Calculated properties

Calculations on BeCdGe₂As₄ (space group I4̄, tetragonal) with mBJ yield a conduction-band effective mass of 0.25 mₑ. With HSE06, we obtain for a Te_Zn center in Zn₂PN₃ (space group Cm, monoclinic) (substitution level 1/12) a theoretical widest band gap in the vicinity of the Fermi level of 2.520 eV and a theoretical E_LUMO − E_HOMO of 2.520 eV. Experimentally, undoped Zn2PN3 (Cmc21) has a band gap of 3.7 eV (powder, diffuse reflectance). With r2SCAN+SOC, we obtain for a (112̄0)-oriented Nb₄SnC₂S surface (space group P6̄m2, hexagonal) (6.5 Å thick film) (remark: doubtful) a density of states within about 0.2 eV of the Fermi energy of 0.596 states/eV per atom. Calculations on SrNiGe₂ (space group Cmmm, orthorhombic) with HSE06 yield a density of states within about 0.2 eV of the Fermi energy of 0.365 states/eV per atom. With SCAN, we obtain for HfTaNb₄B₈ (space group C2/m, monoclinic) (remark: doubtful: it includes the strain energy of another functional's geometry) a ΔHf of -0.8 eV/atom. With r2SCAN, we obtain for a (0 1 0)-oriented ScPd₆Ga₂ surface (space group C2/m, monoclinic) (6.7 Å thick film) a density of states within about 0.2 eV of the Fermi energy of 0.404 states/eV per atom. With r2SCAN, we obtain for a (0 1 0)-oriented HgZn₃Te₄ surface (space group Cm, monoclinic) (6.5 Å thick film) a theoretical minimum vertical band gap of 1.734 eV. With PBEsol+DMFT, we obtain for MnCoPt6 (space group P4/mmm) (remark: not the ground state) a maximum dynamically screened moment of a d shell in the paramagnetic state of 4.003 Bohr magnetons and a largest instantaneous d-shell moment m_inst of 4.107 Bohr magnetons. With r2SCAN, we obtain for Pb₆STeSe₄ (space group Cm, monoclinic) (remark: doubtful) a harmonic mean of the directional hole effective masses of 0.143 mₑ. With SCAN+rVV10, we obtain for a (0 1 0)-oriented SrCa₂Te₃ surface (space group Immm, orthorhombic) (16.1 Å thick film) an E_vac − E_VBM of 4.8 eV. With r2SCAN+D3(BJ), we obtain for NbAsSe5 (space group P21/m) a mean layer spacing of 8.259 Å. With optPBE-vdW, we obtain for a B_C center in V₃GaC (space group Cmcm, orthorhombic) (substitution level 1/6) a density of states within about 0.4 eV of the Fermi energy of 0.699 states/eV per atom. Calculations on a Zn_Te (q = 0) center in Y₆ZnTe₂ (space group P6̄2m, hexagonal) (27-atom supercell, elemental reference states) with r2SCAN yield an E_form of 2.8 eV. With AM05, we obtain for Ru₈GeSi₇ (space group P4/mmm, tetragonal) a density of states within about 0.4 eV of the Fermi energy of 0.171 states/eV per atom. Calculations on Y₂Sc₃SiTe₅ (space group C2/m, monoclinic) with r2SCAN yield a crystal density of 5.149 g/cm³, an average nearest-neighbour interatomic distance of 2.853 Å, an a-axis length of 13.27 Å, a b-axis lattice constant of 5.958 Å, a c-axis length of 8.443 Å and a β (conventional cell) of 109.0 deg. Calculations on the (110) surface of Hf4PdCu (space group P4/mmm) (4.5 Å film) with HSE06 yield a work function φ of 3.8 eV.